Calculations on La₂ScAlO₆ (I4/m, No. 87) ((001) plane strained biaxially by +1.6%) with DFT-PBEsol (remark: doubtful) yield a hole conductivity effective mass (directional harmonic mean) of 1.064 m_0. With DFT-PBE, we obtain for CdCuGe2O6 (R3) a mass density of 6.270 g cm⁻³, an average nearest-neighbour interatomic distance of 1.955 Å, a unit-cell parameter a of 5.121 Å, a c of 14.60 Å and a mean bond length between the Cu site and its 3 nearest neighbours of 2.062 Å. Calculations on Sr₂TiRuO₆ (P4/mmm, No. 123) (lattice fixed to that of Sr₂HfRuO₆) with DFT-r2SCAN yield a net magnetization of 0.20 μB/atom. With DFT-PBE, we obtain for ZrNbN2 (P-6m2) (+4.5% uniaxial strain along [11-20]) a lowest zone-centre optic mode frequency (negative when imaginary) of 131.7 cm^-1. Calculations on a sheet of gallium monosulfide with DFT-r2SCAN yield a calculated band-gap energy of 2.81 eV. With revPBE, we obtain for Ti2PtPdSi4 (Pm) (-1.2% biaxial strain in the (100) plane) an electronic density of states near the Fermi level (within about 0.2 eV) of 0.411 states/eV per atom. Calculations on Pb2Sn8Se5Te5 (Cm) (-1.6% biaxial strain in the (001) plane) with DFT-r2SCAN yield a maximum first-shell Se–neighbour separation r_max of 3.415 Å and a strain along the (001) plane normal of 1.664 %. Experiment gives Te (P3121) a volume of 33.94 Å³/atom (diffraction). With rSCAN, we obtain for Te (Pm-3m) a volume of 32.3 Å³/atom. When Ba2BiTaO6 (R-3) is measured, the band gap is 3.2 eV (film, 40 nm, optical absorption). With PBE0@PBE, we obtain for Ba2BiTaO6 (R-3) (-1.5% biaxial strain in the (10-10) plane) a calculated min. direct gap of 4.117 eV. Calculations on potassium hexabromoselenate(IV) (Fm3̄m, No. 225) (uniaxial strain ε = -1% along [111]) with DFT-PBE (remark: doubtful) yield an average electron effective mass of 0.38 m_0. Calculations on HfZr2TiO8 (Pm) with DFT (LDA) yield a hole conductivity effective mass (directional harmonic mean) of 2.401 m_0. With DFT-PBEsol, we obtain for Sr₂SnPbO₆ (P4/mmm, No. 123) a Fermi-level density of states of 0.060 states/eV per atom. In the lab, Si3N4 (amorphous) shows an electron mass of 0.5 m_e (film, approximate value). Calculations on β-trisilicon tetranitride (+1.5% shear deformation between [112̄0] and [11̄00]) with DFT-PBE yield an average electron effective mass of 0.50 m_0. With PW91, we obtain for InAuAlAs₃ (Cm, No. 8) a calculated band-gap energy of 0.00 eV. With DFT-HSE06, we obtain for a sheet of HfSnS2Se2 a calculated band-gap energy of 0.19 eV. With DFT-PBE, we obtain for Hf₅ZrN₆ (P6̄m2, No. 187) ((112̄0) in-plane biaxial strain of -3.6%, no out-of-plane cell relaxation) an electronic density of states near the Fermi level (within about 0.4 eV) of 0.214 states/eV per atom and a half-trace of the in-plane stress tensor (compression negative) of -28.02 GPa.